First-principles data

[PBEsol] copper indium sulfide in R3m, #160 (remark: doubtful: it includes the strain energy of another functional's geometry): formation energy = -0.45 eV per atom [measured: CuInS2 (I-42d): formation enthalpy = -221.7 kJ/mol]
[PBEsol] Lu2FeCoC2 in Pmmm, #47, biaxially strained by -1.2% in the (100) plane: theoretical bandgap energy = 0.00 eV
[PBE0@PBE] AuHO2, nanosheet: theoretical bandgap energy = 3.78 eV
[SevenNet-l3i5 (machine-learned potential)] PbAl2B2O7 in R32, #155: volume per atom = 14.5 Å³ per atom
[PBE+U] Rb4V2O5 in P21/c, #14: maximum local spin moment = 1.860 μ_B
[PBEsol] CaPtCdSn in Amm2, #38, +3% biaxial strain in (010), no Poisson relaxation: DOS within ~0.2 eV of E_F = 0.371 states/eV per atom, strain energy per atom = 17.81 meV atom⁻¹, mean biaxial stress (tension positive) = 4.122 GPa
[MACE-MPA-0 (machine-learned potential)] Fe3MnPtNi in P3m1, #156 (remark: without LO-TO splitting): ω_max(Γ) = 251 cm^-1
[PW91] cubic perovskite potassium tantalate: theoretical bandgap energy = 2.16 eV [measured: band gap = 3.5 eV (perovskite, approximate)]